Q: What does HSE give for Sr2CaBN3 (P4/mmm, No. 123)?
A: The computed band-gap energy is 1.7 eV.

Q: What does r²SCAN give for Fe4IrAl5 (P4/mmm, No. 123) (remark: doubtful: it relaxed to a cell whose proportions differ from the given one's by over 8%)?
A: The lowest optical phonon frequency at Γ (imaginary shown as negative) is 77.59 1/cm.

Q: What does PET-MAD-S 1.6 (machine-learned potential) give for Ag3Cu2Al3 (P3m1, No. 156)?
A: The B0 is 102 GPa.

Task: estimate the r²SCAN result for a neutral Cs self-interstitial in Cs3Ag3P2 (R-3m, No. 166) (32 atoms per supercell, pure elements as reference) (remark: doubtful).
Answer: ΔEf 2.5 eV

Q: What does LAK give for SrMgO2 (P3121) (remark: doubtful)?
A: The directional harmonic mean hole mass ⟨1/mh*⟩⁻¹ is 3.534 mₑ.

Q: What does r²SCAN give for a Sc4HfCu5(110) slab (P4/mmm, No. 123) (film 9.0 angstroms in thickness)?
A: The surface energy per unit area is 1.5 J m-2.

Q: What does r²SCAN give for a neutral Sc vacancy defect (site 3 of 3) in Sc5NO5 (C2/m, No. 12) (33 atoms per supercell, pure elements as reference)?
A: The ΔEf is 2.3 eV.

Task: estimate the HSEsol result for the (110) surface of InBN2 (I-42d) (9.5 Å film).
Answer: computed band-gap energy 1.9 eV

Q: What does HSE give for a neutral Au vacancy (6-fold site) in Au5AgGa2 (I4/mcm) (32-atom cell, from the pure elements) (remark: doubtful: it includes the strain energy of another functional's geometry)?
A: The ΔEf is 0.2 eV.

Q: What does r²SCAN give for a neutral Al-on-In antisite in In3GaAl2N6 (R3, No. 146) (24 atoms per supercell, pure elements as reference)?
A: The ΔEf is -3.3 eV.

Q: What does r²SCAN give for MnRh6In5 (Cmmm, No. 65)?
A: The a-axis length is 4.500 Å, the cell parameter along the b axis is 13.51 Å, the c-axis lattice parameter is 6.371 Å, the volumetric mass density is 10.68 g/cc, the average nearest-neighbor distance is 2.739 Å and the mean separation ⟨d⟩ between indium and its 8 closest neighbors is 2.759 Å.

Task: estimate the DSH result for Ge substituting for As (site 3 of 6) in GaAl3B2As6 (P3m1, No. 156) (substitution level 1/24) (remark: doubtful).
Answer: net spin magnetisation per cell 0.000 μ_B and maximum atom-resolved spin moment 0.000 μ_B

Q: What does GGA-PBEsol give for a Fe8Co2Si(100) slab (C2/m, No. 12) (film 20.6 angstroms in thickness)?
A: The surface energy per unit area is 3.1 J m-2.

Q: What does optB88-vdW give for the (001) surface of FeCo3Ge (Cmcm) (4.0 Å film)?
A: The DOS within ~0.2 eV of EF is 1.074 states/eV per atom and the maximum atom-resolved spin moment is 2.907 μ_B.

Task: estimate the HSE12 result for an Ag2CdSiS4(100) slab (I-42m, No. 121) (film 11.0 angstroms in thickness).
Answer: computed min. direct gap 2.529 eV
As measured, bulk Ag2CdSiS4 (Pmn21) has a band gap of 2.56 eV (powder, diffuse reflectance).

Task: estimate the HSE result for Sn substituting for As in Pd2AsTe (P2_1/c, No. 14) (substitution level 1/8).
Answer: DOS within ~0.4 eV of EF 0.366 states/eV per atom

Task: estimate the r²SCAN result for a Pb2CdSeTe2(11-20) slab (P3m1, No. 156) (film 8.7 angstroms in thickness).
Answer: IP 5.0 eV

Q: What does HSE give for a neutral Se vacancy defect (site 2 of 4) in Pb6SnSe4Te3 (Cm, No. 8) (supercell size: 42 atoms)?
A: The computed E_LUMO − E_HOMO is 0.462 eV.

Q: What does HISS give for a RbKNaSb(110) slab (F-43m, No. 216) (film 11.5 angstroms in thickness)?
A: The IP is 2.8 eV.

Q: What does GGA-PBEsol give for the (110) surface of Y5InAl4 (P4/mmm) (10.1 Å film)?
A: The vacuum work function is 3.4 eV.

Q: What does AM05 give for Sc4InS2 (Cmcm)?
A: The DOS within ~0.4 eV of EF is 0.648 states/eV per atom.

Task: estimate the SCAN+rVV10 result for HfPt2S3Se3 (Cm).
Answer: conduction-band effective mass 0.47 mₑ

Task: estimate the GGA-PBEsol result for K2NiCl5 (I4mm, No. 107).
Answer: ΔHf -1.3 eV per atom

Task: estimate the rVV10 result for a sheet of WSnS2Te2 (Cm, No. 8) (N = 3 layers).
Answer: DOS within ~0.2 eV of EF 0.461 states/eV per atom

Q: What does HSE give for a Sc3RhGa2(110) slab (P4/mmm, No. 123) (film 9.3 angstroms in thickness) (remark: doubtful: it includes the strain energy of another functional's geometry)?
A: The surface energy per unit area is 1.4 J m-2.

Task: estimate the r²SCAN result for Pt7Au2 (P-31m, No. 162).
Answer: cell volume per atom 16 Å³/atom

Task: estimate the HSE result for a Ru3Ir(11-20) slab (P-6m2, No. 187) (film 6.7 angstroms in thickness).
Answer: computed band-gap energy 0.0 eV

Q: What does DD-r2SCANH give for Ba3SiS3O2 (Cmm2)?
A: The median energy of optical transitions is 9.093 eV.

Q: What does PBEsol+DMFT give for a neutral Co-on-Ir antisite (next to 8 Co and 4 Ir) in Ir3Co5 (I4/mmm) (32-atom cell)?
A: The largest local d moment surviving at long times in the paramagnet is 0.866 μ_B and the highest instantaneous on-site magnetic moment of the d electrons is 1.686 μ_B.

Q: What does vdW-DF-cx give for P substituting for O (5-fold site) in Li3TaO4 (P2/c, No. 13) (substitution level 1/16)?
A: The computed E_LUMO − E_HOMO is 0.000 eV.

Q: What does DFT-LDA give for a BaSn2Te3(010) slab (P-1, No. 2) (film 14.0 angstroms in thickness)?
A: The electron affinity χ is 4.6 eV.

Task: estimate the r²SCAN result for a neutral Mn-on-Pd antisite (next to 2 Mn and 10 Pd) in MnPd8 (I4/mmm) (27-atom cell, Mn-rich) (remark: doubtful: it includes the strain energy of another functional's geometry).
Answer: ΔEf -1.5 eV